mBEEF gives Sr2PdPtAs2 in Pc a volume of 23.2 Å³ per atom. DFT-r2SCAN gives wolframite TaInO₄ (-1% uniaxial strain along [010]) (remark: without LO-TO splitting) a highest zone-center phonon frequency of 824 cm⁻¹. Measurements on unstrained TaInO4 (P2/c) find a highest zone-centre phonon of 829 cm⁻¹ (powder, Raman scattering). HSE06+D3 gives CdAt₂ in #137 a calculated band gap of 2.15 eV. DFT (LDA) gives ordered Ga₀.₅Al₀.₅As₀.₅Sb₀.₅ in #25 (at 4.5 GPa) a volume of 23.6 Å³ per atom. DFT-PBEsol gives RuLaAsO in #129 a volume of 17.6 Å³ per atom. MACE-MPA-0 (machine-learned potential) predicts that ordered Cs₀.₅RbNa₁.₅Bi in #166 has a volume of 46.4 Å³ per atom. DFT-r2SCAN gives VCsOBrCl₃ in #1 a lattice constant a of 5.426 Å, a lattice constant b of 6.295 Å, a lattice constant c of 7.040 Å, a density of 3.148 g/cm³, a mean distance to the nearest neighbour of 2.272 Å and a shortest distance from Cl to its first shell of neighbours of 2.252 Å. LAK gives BeCaSbH in #156 a calculated smallest direct gap of 2.010 eV. DFT-r2SCAN predicts that Y₂GeSi₂ in #71 has a density of 4.909 g/cm³, a mean distance to the nearest neighbour of 2.695 Å, a lattice constant a of 4.022 Å, a lattice constant b of 6.142 Å and a lattice constant c of 8.398 Å. DFT-r2SCAN predicts that Al2NiSi in P63/mmc has a formation energy of -0.10 eV per atom. DFT (LDA) predicts that BiTlTe₂ in #160 (remark: without LO-TO splitting) has a highest zone-center phonon frequency of 118 cm⁻¹. DFT-r2SCAN gives Ga₂SeS₂ in #8 a formation energy of -0.78 eV per atom. DFT-r2SCAN predicts that orthorhombic AlAgO₂ (-1.2% biaxial strain in the (001) plane) has a lattice constant a of 5.329 Å, a lattice constant b of 6.886 Å, a lattice constant c of 5.483 Å, a density of 5.508 g/cm³, a mean distance to the nearest neighbour of 1.899 Å and a shortest distance from O to its first shell of neighbours of 1.753 Å. In experiments on AlAgO2 (Pna21), a = 5.431, b = 6.98, c = 5.375 Å (diffraction, on the paper's own axes). DFT-HSE06 predicts that HgLi₂SiSe₂Te₂ in #42 (remark: without LO-TO splitting) has a highest zone-center phonon frequency of 413 cm⁻¹. r²SCAN+SOC predicts that RhCaN in #131 has a volume of 16.0 Å³ per atom. r²SCAN+rVV10 gives WHf3S8 in P-6m2 a formation energy of -1.41 eV per atom. DD-r²SCANH gives TiCs₂Se₃ in #63 (on the lattice of Cs2ZrSe3) a calculated band gap of 2.88 eV. DFT-PBEsol gives In₆ZrSc in #123 a volume of 21.9 Å³ per atom. r²SCAN+D3(BJ) predicts that TiWSe₃Te in #156 (-1.5% biaxial strain in the (0001) plane) (remark: without LO-TO splitting) has a highest zone-center phonon frequency of 350 cm⁻¹. DFT-r2SCAN gives Ga₂CaSiN₄ in #121 a lowest optical phonon at the zone centre (negative if imaginary) of 197.2 cm⁻¹, a mean lattice thermal conductivity at 300 K of 23.31 W/(m K), a lattice thermal conductivity across the c axis at 300 K of 24.70 W/(m K), a lattice thermal conductivity along the c axis at 300 K of 20.52 W/(m K) and a mean lattice thermal conductivity at 300 K with a single isotope of each element of 23.73 W/(m K). sX-LDA predicts that BiMgCaSrSb in #36 has a calculated smallest direct gap of 0.872 eV. DFT (LDA) predicts that Rh in #194 (-2% biaxial strain in the (0001) plane) (remark: doubtful) has a mean Fermi velocity of 4.575 10⁵ m/s. DFT-HSE06 predicts that Zr₄Si₂CN in #164 (-0.75% biaxial strain in the (0001) plane) has a calculated band gap of 0.00 eV. DFT-PBEsol gives Ge3Pb2C3 in Fmm2 a density of states within about 0.2 eV of the Fermi level of 0.039 states/eV per atom, a shear modulus (Hill average) of 59.06 GPa, a Young's modulus (Hill average) of 148.2 GPa, a Poisson's ratio (Hill average) of 0.255, a longitudinal speed of sound in a polycrystal of 4.736 km/s and a transverse speed of sound in a polycrystal of 2.717 km/s.